ordered HgS0.75Se0.25 in P3m1 by GGA-PBEsol => formation energy -0.2 eV per atom
W2Si3Ge in Amm2 by GGA-PBEsol => formation energy -0.3 eV per atom
SnAl2Mg3O8 in Cm by AM05 (remark: doubtful: it includes the strain energy of another functional's geometry) => formation energy -2.5 eV per atom
Mn8Ta4Tm in I4/mmm by GGA-PBE => formation energy -0.1 eV per atom
CuAl in P-1 by LDA (remark: doubtful: it includes the strain energy of another functional's geometry) => formation energy -0.2 eV per atom; vs measured: CuAl (C2/m): formation enthalpy -9.8 kcal/mol (298 K)
RuBiO3 in P4mm by GGA-PBEsol => formation energy -0.9 eV per atom
Al2LuYO6 in I-42m by LDA => formation energy -3.7 eV per atom
2H-SiC in P63mc, started as wurtzite by r²SCAN (remark: doubtful: it includes the strain energy of another functional's geometry) => formation energy -0.4 eV per atom; vs measured: SiC (F-43m): formation enthalpy -73.1 kJ/mol (give or take 0.033, at 298 K)
AgGaO2 in P4/mmm by MACE-MPA-0 (machine-learned potential) (remark: doubtful: it includes the strain energy of another functional's geometry) => formation energy -0.8 eV per atom
Ga4Te2SeS in P3m1 by PBE+D3(BJ) => formation energy -0.4 eV per atom
ordered Zr0.25Ti0.75O2 in C222 by SevenNet-l3i5+D3(BJ) (machine-learned potential) => formation energy -3.1 eV per atom
BaH2 in P63/mmc by r²SCAN => formation energy -0.6 eV per atom; vs measured: BaH2 (Pnma): formation enthalpy -178.7 kJ/mol (298 K, standard enthalpy quoted from the National Bureau of Standards tables)